Computed values

Formula & Space group & System & experiment & Functional & Remark & Result \\
\hline
tetragonal hafnia & - & - & HfO2 (phase not stated): smallest direct gap = 5.9 eV & WC & - & calculated minimum direct energy gap 4.701 eV \\
Al₇Sb₅As₂ & No. 160 & 4.5 GPa & - & HSE06 hybrid DFT & - & calculated minimum direct energy gap 1.292 eV \\
carbon disulfide (CS₂) & No. 136 & 1.5 GPa & - & HISS & - & calculated minimum direct energy gap 3.771 eV \\
ordered SnCd₂Se₁.₅Te₁.₅ & No. 8 & - & - & CAM-B3LYP & - & calculated minimum direct energy gap 3.752 eV \\
Ca₂HgSn & No. 225 & - & - & HSE06 hybrid DFT & - & calculated minimum direct energy gap 0.272 eV \\
anticotunnite lithium oxide & - & +1.5% (100) biaxial strain & - & HSE06 hybrid DFT & - & calculated minimum direct energy gap 7.201 eV; directional harmonic mean hole mass ⟨1/mh*⟩⁻¹ 1.448 mₑ; strain energy per atom 1.246 meV/atom; mean biaxial stress (tension positive) 2.341 GPa \\
strontium nickelate (SrNiO₃) & No. 186 & (112̄0)-plane biaxial strain: -2.25%, cell clamped out of plane & - & TASK & - & calculated minimum direct energy gap 1.906 eV \\
LuGaB₂O₆ & No. 148 & -1.5% (0001) biaxial strain & - & r2SCAN meta-GGA & - & calculated minimum direct energy gap 5.903 eV \\
Bi5SbS4Te5 & P3m1 & +1% biaxial strain in the (0001) plane & - & rev-vdW-DF2 & - & calculated minimum direct energy gap 0.157 eV \\
CaTiPb2O6 & F-43m & - & - & HSEsol+SOC & - & calculated minimum direct energy gap 3.525 eV; median optical excitation energy 7.348 eV \\
PbHg₂Zn₃Se₆ & No. 25 & lattice parameters set to CdHg₂Zn₃Se₆ values & - & HSE06 hybrid DFT & - & calculated minimum direct energy gap 1.456 eV; median optical excitation energy 5.459 eV \\
stannite-type copper cadmium tin sulfide & - & - & band gap = 1.38 eV (tetragonal) & r2SCAN meta-GGA & - & calculated minimum direct energy gap 0.313 eV \\
silicon disulfide (SiS₂) & No. 12 & - & - & PBEsol+D3(BJ) & - & calculated minimum direct energy gap 0.870 eV \\
SnGe2 & C2221 & - & - & B1WC & - & calculated minimum direct energy gap 0.690 eV \\
osmium tetroxide (OsO₄) & No. 121 & 4 GPa & - & rSCAN & - & calculated minimum direct energy gap 3.514 eV \\
ordered Cd₀.₅Zn₀.₅S₀.₂₅Te₀.₇₅ & No. 160 & lattice parameters set to Mg₂Zn₂STe₃ values & - & DSH & - & calculated minimum direct energy gap 1.350 eV \\
Se₂Br & No. 12 & - & - & GW (G0W0 from r2SCAN) & - & calculated minimum direct energy gap 1.647 eV \\
Li2TlGaSe4 & I-42m & +1.5% shear strain between [001] and [110] & - & SCAN & - & calculated minimum direct energy gap 0.972 eV \\
chalcopyrite magnesium silicon arsenide & - & [100], [001] shear strain component = +1.5% & unstrained MgSiAs2 (I-42d): optical gap = 1.83 eV (at an unstated temperature) & GW (G0W0 from r2SCAN) & - & calculated minimum direct energy gap 1.873 eV; median optical excitation energy 4.932 eV \\
W₂TiS₅Te & No. 8 & +1% (001) biaxial strain & - & DFT-LDA & doubtful: the gap is so narrow that the bands may be crossed or inverted & calculated minimum direct energy gap 0.363 eV \\
CH₃F₂NOS & No. 2 & 0.5 GPa & - & HSE06+D3 & - & calculated minimum direct energy gap 7.105 eV \\
LiNGeO & No. 148 & - & - & HSE06 hybrid DFT & - & calculated minimum direct energy gap 2.998 eV \\
K2Te5 & C2/m & - & - & HSE06 hybrid DFT & - & calculated minimum direct energy gap 1.108 eV \\
K2NiF4-type calcium orthogermanate & - & - & - & MS0 & - & calculated minimum direct energy gap 4.312 eV \\